Computed values

Within PBE+D3(BJ), ordered W₀.₇₅Mo₀.₂₅Te₂ (Pm) is found to have a lattice constant a of 6.276 Å, a lattice constant b of 3.483 Å, a lattice constant c of 13.55 Å, a density of 9.356 g/cm³, a mean distance to the nearest neighbour of 2.742 Å and a β of the conventional cell of 90.12 °.
WVS₄ (C2/m) was studied in PBE+D3(BJ), where its lattice constant a equals 24.22 Å, its lattice constant b equals 3.147 Å, its lattice constant c equals 5.461 Å, its density equals 5.943 g/cm³, its mean distance to the nearest neighbour equals 2.355 Å and its β of the conventional cell equals 103.0 °.
InSn (C2/m) was studied in DFT-PBEsol, where its lattice constant a equals 5.787 Å, its lattice constant b equals 3.313 Å, its lattice constant c equals 5.762 Å, its density equals 7.501 g/cm³, its mean distance to the nearest neighbour equals 3.286 Å and its β of the conventional cell equals 110.6 °.
Al substituting for Zn (AlZn) in ordered Mg₀.₅Zn₀.₅O (P-4m2) (1 out of 8) was studied in DFT-PBE, where its lattice constant a equals 3.279 Å, its lattice constant c equals 4.560 Å, its mean distance from the doped site to its 4 nearest neighbours equals 1.814 Å and its change in volume per atom equals 0.079 %.
Within DFT-PBE, HfIr₃Rh₃As₄ (Amm2) is found to have a lattice constant a of 3.733 Å, a lattice constant b of 7.310 Å, a lattice constant c of 12.78 Å, a density of 12.99 g/cm³, a mean distance to the nearest neighbour of 2.475 Å and a mean distance from Rh to its 2 nearest neighbours of 2.470 Å.
Within r2SCAN+D3(BJ), Pt₃TeSe₅ (P3m1) is found to have a lattice constant a of 3.792 Å and a lattice constant c of 15.44 Å.
TaWS₄ (P-3m1) was studied in r2SCAN+D3(BJ), where its lattice constant a equals 3.246 Å and its lattice constant c equals 24.61 Å.
Within DFT-PBE, WC-type zirconium monosulfide (P-6m2) is found to have a lattice constant a of 3.448 Å, a lattice constant c of 3.456 Å, a density of 5.753 g/cm³, a mean distance to the nearest neighbour of 2.636 Å and a shortest distance between two atoms of 2.636 Å. Measurements on it find a = 3.446, c = 3.445 Å (powder).
Within DFT (r2SCAN), P substituting for N (PN) (site 4 of 6) in In₂GaAl₃N₆ (P3m1) (1 out of 18) is found to have a lattice constant a of 3.295 Å, a lattice constant c of 16.20 Å, a mean distance from the doped site to its 4 nearest neighbours of 2.272 Å and a change in volume per atom of 3.824 %.
Mg6ZnO7 (C2/m) was studied in DFT (r2SCAN), where its lattice constant a equals 9.865 Å, its lattice constant b equals 2.976 Å and its lattice constant c equals 8.922 Å.
Ga substituting for Zn (GaZn) (site 1 of 2) in 4H-zinc(II) sulfide (1 out of 16) was studied in DFT (r2SCAN), where its lattice constant a equals 3.827 Å, its lattice constant c equals 12.53 Å, its mean distance from the doped site to its 4 nearest neighbours equals 2.436 Å and its change in volume per atom equals 1.450 %.
P substituting for As (PAs) in ThCr2Si2-type BaRu₂As₂ (1 out of 10) was studied in DFT (r2SCAN), where its lattice constant a equals 4.149 Å, its lattice constant c equals 12.39 Å, its mean distance from the doped site to its 4 nearest neighbours equals 2.299 Å and its change in volume per atom equals -0.734 %.
ordered Cd₀.₅Hg₀.₅Te (P3m1) was studied in DFT-PBEsol, where its lattice constant a equals 4.586 Å, its lattice constant c equals 7.516 Å, its density equals 6.892 g/cm³, its mean distance to the nearest neighbour equals 2.809 Å and its shortest distance between two atoms equals 2.804 Å.
Within DFT-PBEsol, MgAg₂ (Cmcm) is found to have a lattice constant a of 8.804 Å, a lattice constant b of 4.926 Å and a lattice constant c of 4.766 Å.
TiNbN2 (P4/mmm) was studied in DFT (LDA), where its lattice constant a equals 3.027 Å, its lattice constant c equals 4.270 Å, its density equals 7.163 g/cm³, its mean distance to the nearest neighbour equals 2.135 Å and its mean distance from N to its 6 nearest neighbours equals 2.139 Å.
Within rev-vdW-DF2, SnZnS₂ (R-3m) is found to have a lattice constant a of 3.849 Å and a lattice constant c of 46.63 Å.